[r²SCAN] Fe₆Ga₂N [P4/mmm], (001) biaxial strain, ε = +1.6% (remark: doubtful): average volume per atom = 11.8 Å3/atom
[rMS-RPBEl] HfZr₄In [P4/mmm]: average volume per atom = 22.8 Å3/atom
[BEEF-vdW] MgZr4N5 [Immm], +1.5% biaxial strain in the (001) plane: average volume per atom = 12.2 Å3/atom
[rVV10] C₄H₃Cl₂NS [P2₁/c]: average volume per atom = 14.0 Å3/atom; vs lab value: volume 15.05 Å³/atom (293 K, diffraction)
[r2SCAN-L] W₂RuPt₉ [P4/mmm]: average volume per atom = 15.5 Å3/atom
[PBEsol] RbKC₂ [Pmmn]: average volume per atom = 25.0 Å3/atom
[MS-B86bl] MgGe₂ [I4/mmm]: average volume per atom = 19.1 Å3/atom
[MACE-MPA-0 (machine-learned potential)] Y₂SiCrO₈ [I4̄]: average volume per atom = 11.8 Å3/atom
[SevenNet-l3i5 (machine-learned potential)] SnGeSi [P3̄m1]: average volume per atom = 25.9 Å3/atom
[PBEsol] InAl₅P₃Sb₃ [P3m1]: average volume per atom = 25.4 Å3/atom
[PBEsol] CaZn₇O₁₂ [Im3̄], (001) biaxial strain, ε = +1%: average volume per atom = 10.3 Å3/atom
[MACE-MPA-0 (machine-learned potential)] Mg2Sn2P3Sb [C2]: average volume per atom = 27.3 Å3/atom